Simulation summary

| formula | space group | case | method | remark | result | measured |
|---|---|---|---|---|---|---|
| NaAsSe2 | Pbca | on the r2SCAN+rVV10 structure | r2SCAN0 | - | calculated band-gap energy 2.4 eV | NaAsSe2 (gamma, monoclinic Pc): band gap 1.87 eV (powder, 300 K, diffuse reflectance) |
| CsCl-type IrZr | - | - | optB86b-vdW | - | Ir spin moment 0.00 μ_B | - |
| triclinic Pb2V2O11Se2 | No. 2 | - | SCAN | - | E_form -1.7 eV/atom | - |
| CsYZnSe3 | Cmcm | - | r2SCAN+D4 | - | E_form -1.7 eV/atom | - |
| monoclinic SnGa4Se7 | No. 7 | - | PBEsol | - | E_form -0.5 eV/atom | - |
| braunite Mn7SiO12 | - | - | rVV10 | - | volume per atom 11 Å3/atom | volume 10.19 Å³/atom (diffraction) |
| hcp thulium | No. 194 | - | HSE06 | perhaps far from converged in the k-mesh | C33 101 GPa; C44 35.6 GPa; C66 31.9 GPa | C33 81.5 GPa (ultrasonic velocities at room temperature), C44 28.2 GPa (ultrasonic velocities at room temperature) |
| orthorhombic barium manganese fluoride (BaMnF4) | No. 36 | - | revPBE+D3 | - | volume per atom 17 Å3/atom | volume 15.93 Å³/atom (245 K, diffraction) |
| hexagonal In2BP3O12 | No. 176 | - | PBE+D3 | - | volume per atom 13 Å3/atom | volume 12.42 Å³/atom (293 K, diffraction) |
| A15 IrCr3 | - | - | AM05 | - | Cr spin moment 0.00 μ_B | - |
| Mg2Pb | Fm-3m | on the r2SCAN structure | HISS | - | calculated Eg (direct) 0.93 eV | - |
| ε-tellurium tetraiodide | - | - | r2SCAN+rVV10 | - | cohesion energy 1.79 eV/atom | - |
| vacancy-ordered layered perovskite cesium bismuth bromide | - | - | rVV10 | - | volume per atom 38 Å3/atom | volume 38.79 Å³/atom (diffraction) |
| CoSb3 | Im-3 | - | HSE06+D3 | - | modulus of elasticity in shear (isotropic) 76.0 GPa; isotropic Young's modulus 185 GPa; polycrystalline Poisson's ratio ν 0.214; C11 237 GPa; C12 43.2 GPa; C13 43.2 GPa | shear modulus 57 GPa (skutterudite, 298 K, 95% dense), Young's modulus 136 GPa (skutterudite, 298 K, 99% dense), Poisson's ratio 0.23 (skutterudite, 298 K, 99% dense) |
| orthorhombic dinickel silicide (Ni2Si) | No. 62 | - | r2SCAN0 | - | modulus of elasticity in shear (isotropic) 86.9 GPa; isotropic Young's modulus 230 GPa; polycrystalline Poisson's ratio ν 0.325; C11 220 GPa; C12 192 GPa; C13 164 GPa | Young's modulus 160.88 GPa |
| rock-salt lithium chloride | No. 225 | - | r2SCAN+rVV10 | - | modulus of elasticity in shear (isotropic) 25.7 GPa; isotropic Young's modulus 62.6 GPa; polycrystalline Poisson's ratio ν 0.217; C11 66.8 GPa; C12 22.0 GPa; C13 22.0 GPa | shear modulus 19.3 GPa, Young's modulus 47.97 GPa (NaCl structure, polycrystal, 298 K, Voigt-Reuss-Hill average of single-crystal constants, from single-crystal elastic constants), Poisson's ratio 0.244 (single crystal, 300 K), C11 49.4 GPa (single crystal, 300 K), C12 23.1 GPa (single crystal, 295 K) |
| zinc aluminate spinel | - | - | RPBE | the highest polar mode's | zone-center TO phonon frequency 606 cm^-1 | - |
| Fe3C-type Pd3Si | - | - | RPBE | - | volume per atom 15 Å3/atom | - |
| orthorhombic strontium tetraborate (SrB4O7) | No. 31 | - | PBE0 | - | volume per atom 8 Å3/atom | volume 8.42 Å³/atom (diffraction) |
| chalcopyrite copper gallium selenide | - | on the r2SCAN structure | HSE06 | - | calculated Eg (direct) 1.35 eV | band gap 1.6 eV |
| weissbergite (TlSbS2) | P-1 | - | HSE06 | - | electronic contribution to the dielectric constant 7.43 | electronic permittivity 10.732 (300 K, refractive index dispersion) |
| Ba3NiTa2O9 | P-3m1 | - | r2SCAN+rVV10 | - | E_form -3.1 eV/atom | - |
| tetragonal tungsten(VI) oxytetrachloride (WOCl4) | No. 79 | - | optB86b-vdW | - | unit cell dimension a 8.462 Å; unit cell dimension c 3.896 Å | a = 8.463, c = 3.989 Å (tetragonal, X-ray powder diffraction) |
| anti-NiAs-type chromium monohydride | - | - | rev-vdW-DF2 | - | volume per atom 7 Å3/atom | - |
| zircon-type ZrSiO4 | - | - | revTPSS | - | calculated band-gap energy 4.8 eV | band gap 6.5 eV (body-centred tetragonal, approximate experimental value) |
| cubic RhHf | No. 221 | - | SCAN | - | magnetization M 0.0 μB/atom | - |
| TiAu2 | I4/mmm | - | r2SCAN+D3 | - | unit cell dimension a 3.411 Å; unit cell dimension c 8.542 Å | a = 3.419 Å |
| monoclinic lead chromate | - | - | revTPSS | - | modulus of elasticity in shear (isotropic) 20.1 GPa; isotropic Young's modulus 52.3 GPa; polycrystalline Poisson's ratio ν 0.299; C11 103 GPa; C12 19.0 GPa; C13 30.3 GPa | - |
| tetragonal Ta2Mn3O8 | No. 88 | - | revTPSS | in its own antiferromagnetic order | magnetization M 0.0 μB/atom | - |
| rock-salt CsF | Fm-3m | - | HSE06 | - | low-frequency dielectric constant 10 | static permittivity 7.77 (NaCl structure, 200 K) |
| CuAu-type IrNb | - | - | optB86b-vdW | - | bulk modulus K 273 GPa | bulk modulus 301 GPa (CuAu type) |
| orthorhombic Fe2BaSe3 | No. 62 | - | BLYP | - | volume per atom 28 Å3/atom | volume 24.50 Å³/atom (5 K, diffraction) |